Computed values

Within LDA, D019 WCo3 (space group P63/mmc) is found to have a theoretical band gap Eg of 0.00 eV.

Sc2Hf2Co3 (space group No. 166) was studied in HSE06, where its theoretical band gap Eg equals 0.00 eV.

ferrous pyrophosphate (010) (space group No. 12) (8.0 Å film) was studied in HSE06 (remark: doubtful: the cells may differ in a second way, such as a distortion that only some of them made, so their differences needn't come from the stated change), where its theoretical band gap Eg equals 3.65 eV.

Within LDA, VCr8 (110) (space group No. 139) (12.0 Å film) is found to have a theoretical band gap Eg of 0.00 eV.

GaAl4BP6 (space group No. 8) was studied in HSE06, where its theoretical band gap Eg equals 1.86 eV.

Within WC, TiNi4 (space group No. 87) is found to have a theoretical band gap Eg of 0.00 eV.

Within HISS, Pb3CdSeTe3 (010) (space group No. 8) (8.8 Å film) is found to have a theoretical band gap Eg of 1.60 eV.

A (10-10) film of Li3YAs2 (about 11 Å thick (on the ordered crystal's own axes)) was studied in HSE06, where its theoretical band gap Eg equals 0.67 eV.

Sc3AgIn2 (110) (space group No. 123) (7.1 Å film) was studied in rMS-RPBEl, where its theoretical band gap Eg equals 0.00 eV.

Within HSE06, ScPdAg (110) (space group No. 107) (9.7 Å film) is found to have a theoretical band gap Eg of 0.00 eV.

Within LDA, Ga2AlPAs2 (010) (space group No. 44) (17.8 Å film) is found to have a theoretical band gap Eg of 0.86 eV.

Ti2V2Si2C (space group No. 8) was studied in PBEsol, where its theoretical band gap Eg equals 0.00 eV.

In3AlAs2Sb2 (11-20) (space group No. 156) (8.8 Å film) was studied in HISS+SOC, where its theoretical band gap Eg equals 1.74 eV.

The (110) surface of Ta5Mo3 (space group P4/mmm) (9.1 Å film) was studied in HSE06, where its theoretical band gap Eg equals 0.00 eV.

K3NbO2S2 (110) (space group No. 42) (17.2 Å film) was studied in r2SCAN, where its theoretical band gap Eg equals 3.19 eV.

Within r2SCAN, the (010) surface of Mg2Ga2Al3 (space group C2/m) (10.1 Å film) is found to have a theoretical band gap Eg of 0.00 eV.

Within HSE06, Ti2CoCu (space group No. 225) is found to have a theoretical band gap Eg of 0.00 eV.

Within WC, LaOsGe3 (100) (space group No. 107) (13.2 Å film) is found to have a theoretical band gap Eg of 0.00 eV.

An isolated sheet of germanium phosphide (space group No. 164) (2 layers) was studied in HSE06+D3(BJ), where its theoretical band gap Eg equals 1.00 eV. Experimentally, bulk GeP (C2/m) has a band gap of 0.9 eV.

Within HSEsol, BaCaZnAs2 (110) (space group No. 36) (8.4 Å film) is found to have a theoretical band gap Eg of 1.68 eV.

Within LDA, La2Pt2Ga3Ge3 (space group No. 5) is found to have a theoretical band gap Eg of 0.00 eV.

Within PBEsol+DMFT, RhCoZnAl (space group No. 216) is found to have a theoretical band gap Eg of 0.00 eV.

HfFe4Ge6 (001) (space group No. 121) (8.6 Å film) was studied in HISS, where its theoretical band gap Eg equals 0.63 eV.

ScInN2 (010) (space group No. 51) (8.1 Å film) was studied in HSE06, where its theoretical band gap Eg equals 0.75 eV.